Q: What does DFT-r2SCAN give for hexagonal CaNi4B [P6/mmm]?
A: The bulk modulus is 151 GPa.

Task: estimate the DFT-r2SCAN result for orthorhombic Nb3C2 [Fddd].
Answer: bulk modulus 236 GPa

Task: estimate the DFT-r2SCAN result for tetragonal Sc2ZrTaOs4 [P4/mmm].
Answer: bulk modulus 224 GPa

Q: What does r2SCAN+U give for ilmenite magnesium titanate?
A: The bulk modulus is 179 GPa.
Experimentally, it has a bulk modulus of 161 GPa (single crystal, high-pressure single-crystal X-ray diffraction).

Task: estimate the DFT-r2SCAN result for tetragonal Mo2SnB2 [I-4m2].
Answer: bulk modulus 136 GPa

Q: What does r2SCAN+rVV10 give for monoclinic CdZn2MnN16H32Cl8 [P2/m]?
A: The bulk modulus is 30 GPa.

Q: What does DFT-r2SCAN give for Mn2Co3Ge [P-3m1]?
A: The bulk modulus is 208 GPa.

Task: estimate the DFT-r2SCAN result for tetragonal PaCr4C4 [I4/m].
Answer: bulk modulus 199 GPa

Q: What does DFT-r2SCAN give for CaTh4(AsO4)6 [C2]?
A: The bulk modulus is 119 GPa.

Q: What does r2SCAN+U+rVV10 give for LiCuO2 [C2/m]?
A: The bulk modulus is 84 GPa.

Q: What does DFT-r2SCAN give for orthorhombic Ti2TcPd5 [Pmmm]?
A: The bulk modulus is 201 GPa.

Task: estimate the DFT-r2SCAN result for orthorhombic Cm3TaO7 [Ama2].
Answer: bulk modulus 133 GPa

Q: What does DFT-r2SCAN give for Ir2GaAl [Fm-3m]?
A: The bulk modulus is 251 GPa.

Q: What does DFT-r2SCAN give for hexagonal Ti5Sn2N4 [P-6m2]?
A: The bulk modulus is 164 GPa.

Task: estimate the DFT-PBEsol result for LaCoAl [C2/m].
Answer: bulk modulus 73 GPa

Q: What does r2SCAN+rVV10 give for cubic Mg2IrGa [F-43m]?
A: The bulk modulus is 121 GPa.

Q: What does DFT-r2SCAN give for orthorhombic La3Ni6Zn5 [Immm]?
A: The bulk modulus is 92 GPa.

Task: estimate the DFT-r2SCAN result for triclinic Er6MnAl5O18 [P-1].
Answer: bulk modulus 214 GPa

Q: What does r2SCAN+rVV10 give for orthorhombic barium chloride [Pnma]?
A: The bulk modulus is 36 GPa.
Measurements on it find a bulk modulus of 47.2 GPa.

Q: What does DFT-r2SCAN give for tetragonal ordered Sn0.25Ge0.5Si0.25 [I-42d]?
A: The bulk modulus is 68 GPa.

Q: What does r2SCAN+rVV10 give for tetragonal uranium oxytelluride [P4/nmm]?
A: The bulk modulus is 87 GPa.

Task: estimate the DFT-r2SCAN result for monoclinic Nd5CSe4 [C2/m].
Answer: bulk modulus 77 GPa

Q: What does DFT-r2SCAN give for Pd3SiTe5 [P31m]?
A: The bulk modulus is 33 GPa.

Q: What does DFT-r2SCAN give for cubic aluminum nitride [Fm-3m]?
A: The bulk modulus is 276 GPa.
In the lab, it shows a bulk modulus of 221 GPa (rock-salt, high-pressure phase, zero-pressure value, energy-dispersive XRD).

Task: estimate the r2SCAN+rVV10 result for orthorhombic tantalum pentoxide [Imma].
Answer: bulk modulus 100 GPa

Q: What does DFT-r2SCAN give for hexagonal ordered Fe3Sb1.5As0.5 [P6_3/m]?
A: The bulk modulus is 69 GPa.

Q: What does DFT-r2SCAN give for triclinic Na3Cu4O8 [P-1]?
A: The bulk modulus is 57 GPa.

Q: What does DFT-r2SCAN give for rhombohedral PbMg2ZrO6 [R-3]?
A: The bulk modulus is 147 GPa.

Task: estimate the DFT-r2SCAN result for ZrTeO4 [P21/c].
Answer: bulk modulus 50 GPa

Task: estimate the DFT-r2SCAN result for HfPd2Cu [I4/mmm].
Answer: bulk modulus 181 GPa

Q: What does r2SCAN+U give for Mg9V2O12 [C2/m]?
A: The bulk modulus is 163 GPa.

Q: What does r2SCAN+rVV10 give for trigonal molybdenum sulfide selenide [P-3m1]?
A: The bulk modulus is 51 GPa.